Simulation summary

HfZrCoNi [Amm2, orthorhombic] was studied in PET-OMat-S (machine-learned potential), where its cell volume per atom equals 16.2 Å³/atom.
Within r²SCAN, Cu2GeTe3 [Imm2] (+1% biaxial strain in the (010) plane) is found to have a cell volume per atom of 27.2 Å³/atom.
Within vdW-DF3-opt2, NbAl [Cmcm] is found to have a cell volume per atom of 16.9 Å³/atom.
Au3AgZn4 [R-3m] was studied in MACE-MPA-0 (machine-learned potential), where its cell volume per atom equals 16.1 Å³/atom.
Within PBEsol+D3(BJ), In₂GaP₂Sb [P3m1, trigonal] is found to have a cell volume per atom of 25.7 Å³/atom.
YLu₂TaO₇ [Cmcm, orthorhombic] was studied in HSE, where its cell volume per atom equals 12.8 Å³/atom.
When Cs2S (Pnma) is measured, the volume is 39.93 Å³/atom (diffraction). Cs₂S [Fm-3m, cubic] was studied in PET-OMat-S+D3(BJ) (machine-learned potential), where its cell volume per atom equals 44.4 Å³/atom.
ordered Sc₀.₆₂₅Ga₀.₃₇₅N [P4mm, tetragonal] was studied in SG4, where its cell volume per atom equals 10.6 Å³/atom.
Within GGA-PBEsol, ScAgSn₂ [P4/mmm, tetragonal] is found to have a cell volume per atom of 20.9 Å³/atom.
LiGaSSe [I212121] (-3% biaxial strain in the (010) plane) was studied in HSE, where its cell volume per atom equals 20.9 Å³/atom.
Within r²SCAN, ordered ZrCuGe₀.₅Si₀.₅As [P-4m2, tetragonal] is found to have a cell volume per atom of 16.4 Å³/atom.
Within r²SCAN, Cu2CdSiO3Se [Cm] is found to have a cell volume per atom of 13.9 Å³/atom.
Within LDA, CsK2Na2H5 [C2/m] (remark: doubtful: it relaxed to a cell whose proportions differ from the given one's by over 8%) is found to have a cell volume per atom of 18.5 Å³/atom.
VRuCoSi3 [R3m] (at 6 GPa) was studied in r²SCAN, where its cell volume per atom equals 13.6 Å³/atom.
Ag₃AsSe₄ [P-43m, cubic] (under biaxial strain of -2.4% in the (111) plane) was studied in GGA-PBEsol, where its cell volume per atom equals 24.8 Å³/atom.
FePd [I41/amd] (+0.5% biaxial strain in the (001) plane) was studied in LDA, where its cell volume per atom equals 12.8 Å³/atom.